Calculated properties

Q: What does DFT-r2SCAN give for SnZrO3 (P4mm)?
A: The computed smallest direct gap is 2.407 eV.

Task: estimate the GLLB-SC result for zinc blende cadmium monosulfide.
Answer: computed smallest direct gap 2.359 eV
Experiment gives it a band gap of 2.41 eV (cubic).

Q: What does HSE06@PBE give for KLaZr2O6 (potassium lanthanum zirconium oxide) (I-42m, #121) (biaxial ε∥ = -2.4%, (001) plane) (remark: doubtful: the pseudopotential, basis or grid may have caused an error)?
A: The computed smallest direct gap is 5.937 eV.

Task: estimate the DFT-PBE result for Mo3WS5Se3 (Cm, #8).
Answer: computed smallest direct gap 1.413 eV

Q: What does DFT-r2SCAN give for GaAl2As3 (gallium aluminum arsenide) (I-4m2, #119) (biaxial ε∥ = +1%, (001) plane)?
A: The computed smallest direct gap is 1.443 eV.

Task: estimate the LAK result for alpha-trisilicon tetranitride (P31c, #159).
Answer: computed smallest direct gap 5.770 eV
In experiments on Si3N4 (P31c), the optical gap is 5.6 eV (powder, diffuse reflectance edge).

Q: What does HSE06@PBE give for hexagonal GST147 (P-3m1, #164) (remark: doubtful: the step to a band edge, which was taken from another method's bands, may not hold here)?
A: The computed smallest direct gap is 0.265 eV.

Q: What does GW (G₀W₀@PBE) give for Ga2AlN3 (gallium aluminum nitride) (P3m1, #156) (shear strain of +6.75% between the [1-100] and [0001] directions)?
A: The computed smallest direct gap is 3.157 eV.
When Ga2AlN3 (alloy, P63mc) is measured, the band gap is 4.09 eV (film, photoluminescence peak).

Q: What does PBE0@PBE give for InGaB2N4 (P2/m, #10)?
A: The computed smallest direct gap is 4.147 eV.

Q: What does DFT-PBEsol give for w-boron nitride (P63mc, #186)?
A: The computed smallest direct gap is 8.200 eV.
Experimentally, BN (hexagonal layered, P63/mmc) has a smallest direct gap of 6.36 eV (film, 300 K, photocurrent excitation spectroscopy).

Task: estimate the DFT-HSE06 result for Rb2SeCl3I3 (R3m, #160) (P = 2 GPa).
Answer: computed smallest direct gap 1.995 eV

Task: estimate the HSE06@PBE result for argutite (germanium(IV) oxide) (biaxial ε∥ = +1.5%, (001) plane).
Answer: computed smallest direct gap 2.853 eV
Experimentally, unstrained GeO2 (rutile, P42/mnm) has a band gap of 4.68 eV.

Q: What does DFT-HSE06 give for HfGeO4 (P-421m)?
A: The computed smallest direct gap is 4.057 eV.

Q: What does HSE06@PBE give for ZrHfPbBaO6 (Pmmm, #47)?
A: The computed smallest direct gap is 4.819 eV.

Task: estimate the PBE0 result for lead zirconate titanate 50/50 (Pb2ZrTiO6) (Pmm2, #25).
Answer: computed smallest direct gap 4.435 eV

Q: What does DFT-HSE06 give for K5TeCl3 (P-62m, #189)?
A: The computed smallest direct gap is 1.272 eV.

Q: What does DFT-PBE give for AlBNP (R3m, #160)?
A: The computed smallest direct gap is 1.663 eV.

Task: estimate the r2SCAN+rVV10 result for SrPbHf2O6 (I-42m) (on the lattice of SrPbTi2O6).
Answer: computed smallest direct gap 3.995 eV

Q: What does GW (G₀W₀@PBE) give for BaSrZr2O6 (barium strontium zirconium oxide) (Amm2, #38)?
A: The computed smallest direct gap is 5.048 eV.

Task: estimate the LAK result for CuPt-ordered GaInAs2 (R3m, #160).
Answer: computed smallest direct gap 0.503 eV
As measured, Ga0.5In0.5As (alloy, F-43m) has a band gap of 0.75 eV.

Task: estimate the HSE06@PBE result for orthorhombic barium dibromide.
Answer: computed smallest direct gap 5.337 eV

Task: estimate the DFT-HSE06 result for scandium sesquioxide (Sc2O3) (R-3, #148).
Answer: computed smallest direct gap 5.978 eV
Measurements on Sc2O3 (cubic, Ia-3) find a band gap of 6.0 eV.

Task: estimate the DFT-PBEsol result for In2PAs (Pmn21, #31) (remark: doubtful: the gap is so narrow that the bands may be crossed or inverted).
Answer: computed smallest direct gap 0.083 eV

Q: What does HSE06@PBE give for orthorhombic bismuth(III) fluoride?
A: The computed smallest direct gap is 6.769 eV.